Computed values

rhombohedral AuBaGe$_{2}$ [R-3m]; AM05; enthalpy of formation -0.50 eV atom⁻¹
Heusler InNi$_{2}$Ti; GAM; enthalpy of formation -0.34 eV atom⁻¹ [experiment: formation enthalpy = -114 kJ/mol (298 K, direct reaction calorimetry)]